orthorhombic Ir₃PtB₈ (Fmm2) by r2SCAN => crystal density 12.24 g/cm3, mean nearest-neighbour (NN) spacing 1.915 angstrom, a-axis lattice constant 6.295 angstrom, unit-cell parameter b 9.168 angstrom, cell length c 8.067 angstrom, mean separation ⟨d⟩ between iridium and its 8 closest neighbors 2.208 angstrom
tetragonal LaY₃Ag₄O₄ (I4mm) by r2SCAN => crystal density 6.533 g/cm3, mean nearest-neighbour (NN) spacing 2.451 angstrom, a-axis lattice constant 5.506 angstrom, cell length c 15.11 angstrom, mean separation ⟨d⟩ between lanthanum and its 4 closest neighbors 2.362 angstrom, mean separation ⟨d⟩ between yttrium and its 4 closest neighbors 2.220 angstrom
monoclinic ordered Ti₂ZnAl₁.₅Ga₁.₅ (Cm) by r2SCAN => crystal density 5.524 g/cm3, mean nearest-neighbour (NN) spacing 2.695 angstrom, a-axis lattice constant 7.642 angstrom, unit-cell parameter b 8.005 angstrom, cell length c 6.312 angstrom, interaxial angle β in the conventional cell 107.6 °
GdAgGe (P-62m) by PBEsol => crystal density 9.190 g/cm3, mean nearest-neighbour (NN) spacing 2.797 angstrom, a-axis lattice constant 7.087 angstrom, cell length c 4.209 angstrom, mean separation ⟨d⟩ between germanium and its 9 closest neighbors 2.872 angstrom [experiment: a = 7.154, c = 4.237 Å (single crystal, single-crystal X-ray diffraction)]
orthorhombic ordered BaTeSe₀.₅S₁.₅ (Amm2) by r2SCAN => crystal density 4.981 g/cm3, mean nearest-neighbour (NN) spacing 2.839 angstrom, mean separation ⟨d⟩ between selenium and its 2 closest neighbors 2.773 angstrom, mean separation ⟨d⟩ between sulfur and its 2 closest neighbors 2.662 angstrom
orthorhombic Cs₂KLi₃Se₃O₁₂ (Imm2) by HSE06 => crystal density 3.113 g/cm3, mean nearest-neighbour (NN) spacing 1.899 angstrom, a-axis lattice constant 5.724 angstrom, unit-cell parameter b 17.23 angstrom, cell length c 8.163 angstrom, mean separation ⟨d⟩ between cesium and its 16 closest neighbors 3.432 angstrom
trigonal Cu₃AlGa₂Te₆ (P31m) by r2SCAN => crystal density 5.632 g/cm3, mean nearest-neighbour (NN) spacing 2.568 angstrom, a-axis lattice constant 7.384 angstrom, cell length c 7.011 angstrom, mean separation ⟨d⟩ between gallium and its 4 closest neighbors 2.697 angstrom, mean separation ⟨d⟩ between aluminum and its 4 closest neighbors 2.671 angstrom
orthorhombic ordered MgS₀.₆Te₀.₂Se₀.₂ (Imm2) by HSE06 => crystal density 3.557 g/cm3, mean nearest-neighbour (NN) spacing 2.619 angstrom, a-axis lattice constant 3.802 angstrom, unit-cell parameter b 5.437 angstrom, cell length c 19.16 angstrom, mean separation ⟨d⟩ between selenium and its 6 closest neighbors 2.755 angstrom
Rh4BiP3S4 (R3) by HSE06 => crystal density 7.279 g/cm3, mean nearest-neighbour (NN) spacing 2.259 angstrom, a-axis lattice constant 8.257 angstrom, cell length c 9.758 angstrom, mean separation ⟨d⟩ between bismuth and its 4 closest neighbors 2.524 angstrom, mean separation ⟨d⟩ between phosphorus and its 4 closest neighbors 2.324 angstrom
cubic U₃WN₈ (Pm3̄m) by r2SCAN => crystal density 12.12 g/cm3, mean nearest-neighbour (NN) spacing 2.202 angstrom, a-axis lattice constant 5.172 angstrom, mean separation ⟨d⟩ between uranium and its 8 closest neighbors 2.259 angstrom, mean separation ⟨d⟩ between tungsten and its 8 closest neighbors 2.182 angstrom
tetragonal W₈Sn (I4/mmm) by r2SCAN => crystal density 17.90 g/cm3, mean nearest-neighbour (NN) spacing 2.718 angstrom, a-axis lattice constant 9.599 angstrom, cell length c 3.201 angstrom, mean separation ⟨d⟩ between tungsten and its 2 closest neighbors 2.703 angstrom
orthorhombic Ta₄TiTl₃ (Cmmm) by PBEsol => crystal density 15.22 g/cm3, mean nearest-neighbour (NN) spacing 2.868 angstrom, a-axis lattice constant 8.989 angstrom, unit-cell parameter b 9.122 angstrom, cell length c 3.684 angstrom, mean separation ⟨d⟩ between titanium and its 12 closest neighbors 2.968 angstrom
monoclinic ordered AgAlSe₀.₅S₁.₅ (C2) by HSE06 => crystal density 4.173 g/cm3, mean nearest-neighbour (NN) spacing 2.352 angstrom, a-axis lattice constant 11.95 angstrom, unit-cell parameter b 5.762 angstrom, cell length c 5.844 angstrom, interaxial angle β in the conventional cell 118.4 °
W4MnCr7Ge2Si2 (Fmm2) by r2SCAN => crystal density 10.69 g/cm3, mean nearest-neighbour (NN) spacing 2.562 angstrom, a-axis lattice constant 8.716 angstrom, unit-cell parameter b 8.720 angstrom, cell length c 11.09 angstrom, mean separation ⟨d⟩ between manganese and its 14 closest neighbors 2.756 angstrom
monoclinic Ca₂LaYIr₂Zn₂ (C2) by r2SCAN => crystal density 7.202 g/cm3, mean nearest-neighbour (NN) spacing 2.775 angstrom, a-axis lattice constant 9.181 angstrom, unit-cell parameter b 11.25 angstrom, cell length c 8.217 angstrom, interaxial angle β in the conventional cell 116.5 °
tetragonal ordered Ga₂GeSe₀.₅S₀.₅ (I4̄) by PBEsol => crystal density 4.822 g/cm3, mean nearest-neighbour (NN) spacing 2.443 angstrom, a-axis lattice constant 5.668 angstrom, cell length c 11.47 angstrom, mean separation ⟨d⟩ between sulfur and its 4 closest neighbors 2.460 angstrom, mean separation ⟨d⟩ between selenium and its 4 closest neighbors 2.547 angstrom
Ti10Mn8FeRu (I4/mmm) by r2SCAN (remark: doubtful) => crystal density 6.498 g/cm3, mean nearest-neighbour (NN) spacing 2.606 angstrom, a-axis lattice constant 4.263 angstrom, cell length c 30.23 angstrom, mean separation ⟨d⟩ between iron and its 8 closest neighbors 2.612 angstrom, mean separation ⟨d⟩ between ruthenium and its 8 closest neighbors 2.612 angstrom
orthorhombic Sr₅CaHfO₈ (Immm) by r2SCAN => crystal density 5.134 g/cm3, mean nearest-neighbour (NN) spacing 2.319 angstrom, a-axis lattice constant 7.040 angstrom, unit-cell parameter b 7.184 angstrom, cell length c 10.04 angstrom, mean separation ⟨d⟩ between strontium and its 6 closest neighbors 2.544 angstrom
monoclinic Sr₆Te₄SSe (C2/m) by HSE06 => crystal density 4.576 g/cm3, mean nearest-neighbour (NN) spacing 3.186 angstrom, a-axis lattice constant 7.995 angstrom, unit-cell parameter b 13.87 angstrom, cell length c 7.994 angstrom, interaxial angle β in the conventional cell 110.0 °
HfZrTi2As2 (Cmcm) by r2SCAN => crystal density 8.166 g/cm3, mean nearest-neighbour (NN) spacing 2.703 angstrom, a-axis lattice constant 5.322 angstrom, unit-cell parameter b 14.80 angstrom, cell length c 5.322 angstrom, mean separation ⟨d⟩ between zirconium and its 5 closest neighbors 2.774 angstrom
orthorhombic Rb₂WClI₂Br₃ (Fmm2) by r2SCAN => crystal density 4.656 g/cm3, mean nearest-neighbour (NN) spacing 2.820 angstrom, a-axis lattice constant 10.96 angstrom, unit-cell parameter b 11.00 angstrom, cell length c 10.45 angstrom, average nearest-neighbor distance for bromine atoms 2.533 angstrom
orthorhombic Hf₆Re₂WPt₃ (Cmmm) by r2SCAN => crystal density 17.19 g/cm3, mean nearest-neighbour (NN) spacing 2.832 angstrom, a-axis lattice constant 4.711 angstrom, unit-cell parameter b 14.12 angstrom, cell length c 6.427 angstrom, mean separation ⟨d⟩ between rhenium and its 8 closest neighbors 2.824 angstrom
orthorhombic NiPtAl (Pnma) by r2SCAN => crystal density 11.96 g/cm3, mean nearest-neighbour (NN) spacing 2.496 angstrom, a-axis lattice constant 5.161 angstrom, unit-cell parameter b 3.933 angstrom, cell length c 7.680 angstrom, mean separation ⟨d⟩ between nickel and its 12 closest neighbors 2.658 angstrom
monoclinic In₂AlGa₃P₄As₂ (C2) by HSE06 => crystal density 4.467 g/cm3, mean nearest-neighbour (NN) spacing 2.428 angstrom, a-axis lattice constant 5.667 angstrom, unit-cell parameter b 17.12 angstrom, cell length c 5.667 angstrom, interaxial angle β in the conventional cell 90.18 °